rev-vdW-DF2 run on Ge2BiGaS5 in P3m1, at 3 GPa finished: ΔV/V0 = -5.553 %
r²SCAN+rVV10 run on fergusonite YNbO4, uniaxial [001] strain of +1.5% finished: theoretical Eg^dir = 4.220 eV [experiment: unstrained YNbO4 (monoclinic fergusonite, C2/c): band gap = 4.55 eV (powder, UV-vis diffuse reflectance)]
DFT (r2SCAN) run on ordered W0.5Mo0.5 in R3, No. 146, ε_biax = -3.6% in the (10-10) plane finished: theoretical band gap = 0.00 eV
GW (G₀W₀@PBE) run on CaMg2Sb2 in P-3m1, No. 164 finished: theoretical band gap = 1.54 eV
DFT-PBE run on TlInP2 in R3m, No. 160, ε_biax = -1% in the (11-20) plane finished: ΔE vs. the undeformed cell = 1.815 meV atom⁻¹, average of the two in-plane principal stresses (tension taken as positive) = -1.077 GPa
DFT-PBE run on BaNi2Sn2 in P2_1/m, No. 11 finished: max. atomic spin moment ms = 0.000 Bohr magnetons
DFT (LDA) run on MgZn2O3 in Cm, No. 8, Cm ordered phase, 50% dissimilar pairs finished: atomic volume = 11.4 A^3/atom
DFT-PBEsol run on GeTiO4 in P-3m1, No. 164, P-3m1 ordered phase, 62% dissimilar pairs finished: atomic volume = 22.6 A^3/atom
CHGNet 0.3.0 (machine-learned potential) run on MgCdCu4O6 in Cm finished: min. optical phonon freq. at Γ (imag. as negative) = 58.33 cm^-1
DFT-PBE run on Ti3Sn in Pm-3m, No. 221 (remark: without LO-TO splitting) finished: ω_max(Γ) = 237 cm^-1
rev-vdW-DF2 run on PbGeSSe in Pm, -2.4% biaxial strain in the (001) plane finished: ΔE vs. the undeformed cell = 9.778 meV atom⁻¹, average of the two in-plane principal stresses (tension taken as positive) = -2.617 GPa
PBE+U run on Na6TiVO7 in Pc, No. 7 finished: max. atomic spin moment ms = 0.950 Bohr magnetons
EAM (force field) run on Ni3Al7 in Im-3m finished: atomic volume = 16.6 A^3/atom
DFT-PBEsol run on ordered Mg0.5Cd0.5S in R3m, No. 160, ε_biax = +3% in the (10-10) plane (remark: without LO-TO splitting) finished: ω_max(Γ) = 315 cm^-1
DFT (LDA) run on ZrC2 in I4_1/amd, No. 141 finished: E_f = 1.69 eV/atom
DFT (r2SCAN) run on CuZn3O4 in Cm finished: avg. NN distance at the Cu site (4 neighbors) = 1.975 angstrom
DFT-PBEsol run on Re2MoO9 in Cmmm (remark: doubtful) finished: density of states within about 0.4 eV of the Fermi energy = 0.298 states/eV per atom
DFT-PBEsol run on BaB6 in Pm-3m, No. 221, ε_biax = -3.6% in the (110) plane finished: ΔE vs. the undeformed cell = 35.28 meV atom⁻¹, average of the two in-plane principal stresses (tension taken as positive) = -15.26 GPa
DFT-PBEsol run on Sr2Mn2O5 in Pbam, No. 55, ε_biax = +1.5% in the (010) plane (remark: not the ground state) finished: atomic volume = 12.7 A^3/atom [experiment: unstrained Sr2Mn2O5 (Pbam): volume = 12.58 Å³/atom (diffraction)]
PET-OMat-S (machine-learned potential) run on YTiO3 in Pm-3m, No. 221 finished: longitudinal wave speed cL in a polycrystal = 6.788 km/s, transverse acoustic velocity vT in polycrystalline form = 2.948 km/s, Debye temperature from elastic constants = 435.2 K
hybrid DFT (HSE06) run on SrCaTi2O6 in Fm-3m finished: theoretical band gap = 3.37 eV
DFT-PBEsol run on Mg4CuO5 in I4/mmm, No. 139, ε_biax = +2% in the (001) plane finished: perpendicular strain ε⊥ along the (001) normal = -1.448 %
GW (G₀W₀@PBE) run on CuAu-ordered GaAs0.5P0.5, ε_biax = +2% in the (001) plane finished: theoretical Eg^dir = 0.972 eV [experiment: GaAs0.5P0.5 (alloy, F-43m): smallest direct gap = 2.04 eV (polycrystal, 1e+17 carriers per cm³, 300 K, electroreflectance)]
optB88-vdW run on wurtzite GaN, uniaxial [1-100] strain of -2.4% finished: min. optical phonon freq. at Γ (imag. as negative) = 127.7 cm^-1